{"formula": "AuZr2C", "sg": "P6_3/mmc, No. 194", "xc": "r2SCAN meta-GGA", "magnetic moment [Bohr magnetons per atom]": 0.00}
{"formula": "yttrium pyrogermanate", "sg": "C2/m, No. 12", "xc": "r2SCAN meta-GGA", "theoretical density [g/cm3]": 4.66, "decomposition energy ΔE_d (compound minus competing phases) [meV/atom]": 23, "cohesive energy per atom [eV atom⁻¹]": 6.09}
{"formula": "V4HfO12", "sg": "P2_1, No. 4", "xc": "HSE06 hybrid DFT", "calculated band gap [eV]": 3.75}
{"formula": "beryllium diphosphide", "sg": "C2/c, No. 15", "xc": "G0W0 from r²SCAN", "calculated QP gap at the G0W0 level [eV]": 1.78}
{"formula": "Ta2Sc5N8", "sg": "C2/m, No. 12", "xc": "r2SCAN meta-GGA", "average volume per atom [Å³/atom]": 11.8}
{"formula": "TaWB2", "sg": "C2/m", "xc": "RPBE", "RPBE ΔE_ads(*N) [eV]": -1.02}
{"formula": "Ta4NiZn3Bi2La2Sr4O24", "sg": "P-1, No. 2", "xc": "r2SCAN meta-GGA", "remark": "the magnetic order is undecided", "magnetic moment [Bohr magnetons per atom]": 0.05}
{"formula": "2H-elemental silver", "case": "(0001) face", "measured": "Ag (phase not stated): work function = 4.64 eV (one particular crystal face)", "xc": "r2SCAN meta-GGA", "electron work function [eV]": 4.36}
{"formula": "MoMgB4", "sg": "Immm, No. 71", "case": "(112) face", "xc": "PET-MAD", "E_ads(N2, molecular) (MLIP energies and geometries) [eV]": -0.76}
{"formula": "GaMnN2", "sg": "Pna2_1, No. 33", "xc": "r2SCAN meta-GGA", "average volume per atom [Å³/atom]": 11.5}
{"formula": "LiSb3O8", "sg": "Immm", "xc": "the study of doping limits (r²SCAN, against HSE06's band edges)", "p-type dopability limit above the valence band edge [eV]": 1.58, "depth of the n-type pinning level below the bottom of the conduction band [eV]": -1.84}
{"formula": "ditellurium pentoxide", "sg": "P2_1, No. 4", "measured": "volume = 13.85 Å³/atom (diffraction)", "xc": "r2SCAN meta-GGA", "average volume per atom [Å³/atom]": 14.2}
{"formula": "AuHf2C", "sg": "P4/nmm, No. 129", "xc": "r2SCAN meta-GGA", "incompressibility [GPa]": 183}
{"formula": "Al2PI2Br", "sg": "I-42d, No. 122", "case": "substitutional tellurium on the iodine site", "xc": "the study of a defect (r²SCAN, against HSE06's band edges)", "defect formation energy at mid-gap under the most favorable growth conditions [eV]": 0.75}
{"formula": "Al3MoO6", "sg": "R32", "case": "(01-18) surface", "xc": "r²SCAN+U", "surface formation energy [J m-2]": 1.73}
{"formula": "La12OCl34", "sg": "P-1, No. 2", "xc": "r2SCAN meta-GGA", "formation enthalpy [eV atom⁻¹]": -2.81}
{"formula": "AlFeAc2O6", "sg": "R-3, No. 148", "xc": "HSE06 hybrid DFT", "calculated band gap [eV]": 3.61}
{"formula": "AlRe2Li", "sg": "P4mm, No. 99", "case": "(001) face", "xc": "GGA-PBEsol", "surface formation energy [J m-2]": 1.52}
{"formula": "YHf2", "sg": "P6/mmm", "xc": "r2SCAN meta-GGA", "magnetic moment [Bohr magnetons per atom]": 0.00}
{"formula": "FeAl", "sg": "P4/mmm", "case": "neutral Fe vacancy", "xc": "r2SCAN meta-GGA", "total magnetic moment change ΔM upon vacancy formation [μ_B]": 1.6}
{"formula": "PdCuCs2Cl5", "sg": "P4/mmm, No. 123", "xc": "r2SCAN meta-GGA", "magnetic moment [Bohr magnetons per atom]": 0.00}
{"formula": "UTh2Gd2O10", "sg": "Immm, No. 71", "xc": "r2SCAN meta-GGA", "incompressibility [GPa]": 194}
{"formula": "Fe24Ta27Si", "sg": "R-3m, No. 166", "case": "(0001) face", "xc": "r2SCAN meta-GGA", "remark": "on the Ta side of (0001), next to Ta", "kinetic barrier to dissociative adsorption of CH4 gas with the r2SCAN meta-GGA [eV]": 0.24, "dissociation barrier of adsorbed CH4 (r2SCAN) [eV]": 0.50, "DFT-r2SCAN transition-state energy for bond cleavage in CH4 [eV]": 0.24, "E_ads(dissociated CH4, adjacent fragments, r2SCAN) [eV]": -1.20}
{"formula": "PbW2O8", "sg": "P213", "xc": "r2SCAN meta-GGA", "theoretical density [g/cm3]": 5.85, "decomposition energy ΔE_d (compound minus competing phases) [meV/atom]": 138, "cohesive energy per atom [eV atom⁻¹]": 5.61}